crystal & space group & system & method & atomic volume [Å³/atom] & measured \\
\hline
4H-ZnS & - & at 7.5 GPa & CHGNet 0.3.0 (machine-learned potential) & 19 & ZnS (4-layer polytype, P63mc) at ambient pressure: volume = 19.81 Å³/atom (diffraction) \\
chalcopyrite CuBS$_2$ & - & +1% biaxial strain in the (110) plane & LDA & 14 & - \\
CuAu-type CuInTe$_2$ & - & - & LDA & 28 & CuInTe2 (I-42d): volume = 29.33 Å³/atom (diffraction) \\
YAuS$_2$ & #166 & - & rev-vdW-DF2 & 26 & - \\
ZrTiGe2 & P2/m & - & GGA-PBEsol & 17 & - \\
ordered Cd$_{0.25}$Mg$_{0.75}$S$_{0.75}$Se$_{0.25}$ & #25 & - & PBEsol+D3(BJ)-ATM & 23 & - \\
ZnInAlS$_4$ & #82 & - & GGA-PBEsol & 22 & - \\
NbSi$_4$C$_5$ & #156 & - & r²SCAN & 11 & - \\
CuAu$_2$AgIn & #156 & - & GGA-PBEsol & 18 & - \\
YSi$_2$ & #12 & - & HSE & 22 & YSi2 (P6/mmm): volume = 17.53 Å³/atom (diffraction) \\
Mg2Cd2Se3S & Pmm2 & - & r²SCAN & 21 & - \\
Cs$_2$LiInCl$_6$ & #164 & - & PET-OMat-S (machine-learned potential) & 31 & Cs2LiInCl6 (R-3m): volume = 28.02 Å³/atom (diffraction) \\
MgPb2SnS4 & P2/m & - & ωB97X & 25 & - \\
Cu2Sc2STe3 & C2 & - & GGA-PBEsol & 22 & - \\
K4CdAs2 & R-3m & at 6 GPa & PET-MAD-S 1.6 (machine-learned potential) & 30 & K4CdAs2 (R-3m) at ambient pressure: volume = 38.42 Å³/atom (diffraction) \\
NaCuHgSnSe$_4$ & #82 & -1.2% biaxial strain in the (110) plane & GGA-PBEsol & 27 & - \\
MoW$_2$H$_3$ & #63 & - & MACE-MPA-0 (machine-learned potential) & 9 & - \\
ZrCuAl$_2$ & #123 & - & revTPSS & 16 & - \\
RbAlSi & #194 & - & PET-OMAD-S (machine-learned potential) & 30 & - \\
CsK4CuO2Se & P4/mmm & - & mBEEF & 30 & - \\
BaMnPF & #129 & - & HISS & 22 & volume = 20.75 Å³/atom (293 K, diffraction) \\
NaCl & - & +0.8% biaxial strain in the (110) plane & rSCAN & 22 & unstrained NaCl (Fm-3m): volume = 22.43 Å³/atom (diffraction) \\
Cu$_8$Se$_3$O & #216 & - & LDA & 19 & - \\
MgLaYAl & F-43m & - & MS1 & 27 & - \\